DFT results

compound & symmetry & case & functional & calculated E_g (direct) [eV] & experiment \\
\hline
hexagonal GaS & P-6m2 & atomically thin sheet, 4 layers & r2SCAN+D3(BJ) & 2.253 & bulk GaS (P63/mmc): smallest direct gap 3.05 eV \\
alpha-AgGaO2 & - & (11-20) surface, 7.5 Å film & DFT (PBEsol) & 0.721 & bulk AgGaO2 (β, cristobalite structure, Pna21): band gap 2.18 eV \\
GeSnO4 & Cmmm & (010) surface, 10.0 Å film & HSE06@PBE & 2.616 & - \\
cubic Cl6K2Pd & Fm-3m & (111) surface, 23.0 Å film & DFT (PBE) & 1.229 & - \\